Simulation summary

crystal; symmetry; case; method; remark; result; measured
HfZr2; No. 63; -; r2SCAN; -; "calculated density 8.66 g cm⁻³; energy relative to competing phases 42 meV/atom; cohesive energy 5.92 eV per atom; DOS at the Fermi level 0.74 per eV per atom"; -
iridium diboride; No. 59; -; r2SCAN; -; E_form -0.12 eV per atom; -
barium tetragermanate; No. 29; -; derived from HSE06, and from the study of self-trapping (r2SCAN, with the carrier's self-interaction removed), with any spin-orbit correction; -; calculated separation of the self-trapped hole level from the CBM (any SOC correction included in the gap) 2.62 eV; -
RhInSn2; No. 64; -; r2SCAN; -; net spin moment 0.00 Bohr magnetons per atom; -
CsTaMoSe2S2; Pmm2; -; r2SCAN+rVV10; -; compression modulus 52 GPa; -
K4Mg3AlTe4SCl3; No. 1; -; r2SCAN; -; "calculated density 2.91 g cm⁻³; energy relative to competing phases 59 meV/atom; cohesive energy 3.24 eV per atom"; -
tetragonal lanthanum niobate; -; (001) surface plane; r2SCAN+rVV10; -; E_vac − E_VBM 7.15 eV; -
La2PF2; No. 164; -; PBEsol; -; net spin moment 0.00 Bohr magnetons per atom; -
Cs2AuH2; No. 139; -; r2SCAN+rVV10; -; "ρλ 57.4 10⁻¹⁶ Ω m²; ρλ figure of merit along the optimum axis 48.1 10⁻¹⁶ Ω m²; resistivity scaling figure of merit ρ0 × λ (worst axis) 94.1 10⁻¹⁶ Ω m²; current spin polarization P (majority minus minority) -7 %"; -
Aurivillius-phase Bi2W2O9; No. 60; -; r2SCAN; -; "shear modulus 52 GPa; Young's modulus E 125 GPa"; -
LiSc2(SH)S3; No. 6; -; HSE06; -; calculated Eg (direct) 2.76 eV; -
Hf3HgB4Bi; No. 156; -; r2SCAN; -; compression modulus 117 GPa; -
Ni2RhSi6; No. 139; hydrogen interstitial (H_i); r2SCAN; -; "binding energy Eb of one inserted H atom -1.38 eV; volume change on inserting one H atom 3.3 Å³; net cell magnetic moment change ΔM for one added H atom 0.00 Bohr magnetons"; -
K3BiO3; No. 217; -; HSE06; -; E_form -1.35 eV per atom; -
Cr2ZrTe4; No. 11; -; r2SCAN+rVV10; -; "calculated density 6.54 g cm⁻³; energy relative to competing phases 11 meV/atom; cohesive energy 4.03 eV per atom; DOS at the Fermi level 0.42 per eV per atom"; -
HfZr4N6; Cmcm; (001) surface; r2SCAN; -; WF 4.00 eV; -
BaAg2GeS4; No. 121; -; r2SCAN+rVV10; -; E_form -0.94 eV per atom; -
GaO; Pbca; -; rev-vdW-DF2; -; V/N 14.7 Å³ per atom; -
LiNbO2F2; No. 14; -; r2SCAN+rVV10; -; V/N 11.1 Å³ per atom; -
CuScS2; P-3m1; -; r2SCAN+rVV10; -; V/N 18.4 Å³ per atom; CuScS2 (P3m1): volume 18.40 Å³/atom (diffraction)
Nb5P4; I4/m; (110) surface; r2SCAN; -; r2SCAN-calculated energy of nondissociative adsorption of H2 -0.28 eV; -
Ba6Ti3Te2O18; No. 44; -; r2SCAN; -; calculated Eg (direct) 3.32 eV; -
Hf7Pd35Te12; No. 139; -; r2SCAN; -; E_form -0.64 eV per atom; -
MgZn4Al6TiO16; R-3m; -; HSE06; -; calculated energy band gap 4.34 eV; -
MgAl2SiN4; Pc; neutral N vacancy; r2SCAN; -; vacancy-induced change in total magnetic moment 1 Bohr magnetons; -
LaMg2Pt3; No. 191; -; r2SCAN; -; net spin moment 0.00 Bohr magnetons per atom; -
NaMg2GaTe4; Pmn21; -; r2SCAN+rVV10; -; compression modulus 33 GPa; -
W5NiSi10P20; Cmc21; -; r2SCAN+rVV10; -; compression modulus 83 GPa; -
MgRu3Os3Al2Si7; No. 2; -; r2SCAN+rVV10; -; calculated energy band gap 0.42 eV; -
indium telluride chloride; No. 198; -; HSE06; -; calculated energy band gap 2.24 eV; -
Sr4NiFeGe2O12; No. 123; -; r2SCAN; -; calculated energy band gap 0.00 eV; -
cubic Laves phase ZrMo2; -; -; r2SCAN; −1.28 eV and −1.12 eV on other faces; energy of adsorption of H2O (r²SCAN meta-GGA) -1.04 eV; -